crystal; symmetry; system; method; result; lab value
AgAs2CdLa; P3m1; -; LAK; theoretical smallest direct gap 1.175 eV; -
indium phosphide; -; -0.75% (110) biaxial strain; HSE; theoretical smallest direct gap 1.417 eV; unstrained InP (sphalerite, F-43m): band gap = 1.3 eV
O6PbSr2Ti; Fm-3m; same cell size and shape as Ba2TiPbO6; r²SCAN; theoretical smallest direct gap 1.982 eV; -
GaAsO4; I-4; -; TASK; theoretical smallest direct gap 5.723 eV; -
h-BN; P63/mmc; +1% uniaxial strain along [11-20], other dimensions held; r2SCAN+rVV10; theoretical smallest direct gap 5.120 eV; BN (hexagonal (layered), P63/mmc): smallest direct gap = 6.42 eV (film, 300 K, photocurrent excitation spectroscopy)
BaF6Ta2; P-31m; -; M06-SX; theoretical smallest direct gap 0.781 eV; -
BaSe4W; I4_1/amd; +1% (001) biaxial strain; SCAN+rVV10; theoretical smallest direct gap 1.284 eV; -
BiSbSe2Te; P2_1/m; external pressure of 3 GPa; LDA (VWN); theoretical smallest direct gap 0.259 eV; BiSbSe2Te (tetradymite solid solution, R-3m) at ambient pressure: band gap = 0.3 eV (77 K, scanning tunneling spectroscopy)
Al2AsSb; P-4m2; -1% uniaxial strain along [110]; HSE; "theoretical smallest direct gap 1.324 eV; total energy per atom referenced to zero strain 0.575 meV atom⁻¹; uniaxial stress σ (positive in tension) -0.689 GPa"; -
ClLaSe; Pnma; same cell size and shape as LaTeCl; LDA; theoretical smallest direct gap 1.567 eV; -
Tl3ClBr2; Immm; -; HSE; theoretical smallest direct gap 2.945 eV; -
BaBi2O4; C2/m; external pressure of 6 GPa; r2SCAN+D3(BJ)-ATM; theoretical smallest direct gap 2.936 eV; -
CdSnTe4Zn2; I-4; uniaxial strain ε = -1.5% along [001]; r2SCAN+D3(BJ)-ATM; theoretical smallest direct gap 1.551 eV; -
K2LiNaSSe; Pmm2; -; v2-sregTM; theoretical smallest direct gap 2.710 eV; -
Br4CsH2Rb; I422; same cell size and shape as CsRbH2Cl4; GW (G0W0 from r2SCAN); theoretical smallest direct gap 7.049 eV; -
BaMgSe2; Cmcm; -; evGW0@r2SCAN; theoretical smallest direct gap 3.536 eV; -